When Hg2WO4 (C2/c) is calculated with r²SCAN+rVV10, the net magnetic moment μ is 0.00 μ_B/atom.

We ran r²SCAN+rVV10 on Pb2GaCl7 (Pmn21) and found that its net magnetic moment μ is 0.00 μ_B/atom.

We ran HSEsol on CsPd2AuSe4 (No. 65) and found that its V/N is 30.6 Å^3/atom.

When CaB2C4 (No. 38) is calculated with r²SCAN, the calculated density is 2.30 g/cc, the formation energy with respect to competing phases is -13 meV per atom and the cohesive energy per atom is 6.74 eV/atom.

We ran r²SCAN+U on Tl2Mn2OF5 (No. 107) and found that its calculated density is 7.29 g/cc and its formation energy with respect to competing phases is 52 meV per atom.

When Li3O(N3) (R3m) is calculated with r²SCANh, the calculated minimum direct band gap is 5.19 eV, the calculated density is 1.79 g/cc and the formation energy with respect to competing phases is 96 meV per atom.

We ran r²SCAN on CsTcH8 (Cc) and found that its calculated density is 3.46 g/cc and its cohesive energy per atom is 2.69 eV/atom.

When K2AuP (Cmcm) is calculated with HSE06, the V/N is 28.7 Å^3/atom. In the lab, it shows a volume of 27.90 Å³/atom (diffraction).

We ran HSE06 with spin-orbit coupling on Li4Mg2P2Te (P3m1) and found that its difference between the direct and fundamental band gaps (HSE06+SOC) is 0.75 eV and its decrease in the HSE06 bandgap on including SOC is 0.12 eV.

We ran r²SCAN+rVV10 on BaCuNbSe4 (No. 5) and found that its V/N is 28.0 Å^3/atom.

We ran r²SCAN+rVV10 on MgSi(OH)6 (P1) and found that its net magnetic moment μ is 0.00 μ_B/atom.

When CsAg3S2 (No. 12) is calculated with PBE, the ΔEf is -0.40 eV/atom.